Computed values

Rb4Li4Te3Se [I4mm, No. 107]
functional: M08-HX
calculated band gap: 4.67 eV

Cs2CdSe2 [Ibam, No. 72]
functional: PBEsol
conduction-band effective mass: 0.25 mₑ

Ag2InGaS4 [I-4, No. 82]
functional: PBEsol
heat of formation: -0.49 eV atom⁻¹

γ-Ge3N4 [Fd-3m, No. 227]
functional: r2SCAN
remark: without LO-TO splitting
highest phonon wavenumber at q = 0 (without LO–TO splitting): 853 cm-1
experimental value: highest zone-centre phonon 854 cm⁻¹ (polycrystal, Raman)

CaMn2P2 [P21/m, No. 11]
functional: HSE06
remark: doubtful: it relaxed to a cell whose proportions differ from the given one's by over 8%
V/N: 20.6 Å3/atom

MgHfCu4Zn2 [P4/mmm, No. 123]
functional: PBEsol
V/N: 13.9 Å3/atom

Cs2LiAlH6 [P-3m1, No. 164]
functional: r2SCAN
highest zone-center phonon frequency of the computed cell: 1486 cm-1

Sc3AuGa2AlGe2 [Amm2, No. 38]
functional: LDA
density of states N(E) averaged over approximately EF ± 0.2 eV: 0.470 states/eV per atom

2H-TaSe2 [P63/mmc], +0.8% uniaxial strain along [1-100]
functional: TM
density of states N(E) averaged over approximately EF ± 0.2 eV: 0.807 states/eV per atom

RbAlBr6 [P1, No. 1]
functional: r2SCAN
remark: doubtful
conduction-band effective mass: 2.15 mₑ

MgBeZn2O4 [I-42m, No. 121]
functional: PBE0
elastic tensor component C33: 190.9 GPa
elastic tensor component C44: 99.61 GPa
isotropic Poisson ratio (VRH): 0.321
longitudinal wave velocity of the polycrystalline aggregate: 7.285 km/s
transverse sound velocity vt of the polycrystalline aggregate: 3.744 km/s
ΘD (elastic): 572.4 K

Y2TeSe [R3m], +1.5% uniaxial strain along [11-20]
functional: BEEF-vdW
V/N: 27.0 Å3/atom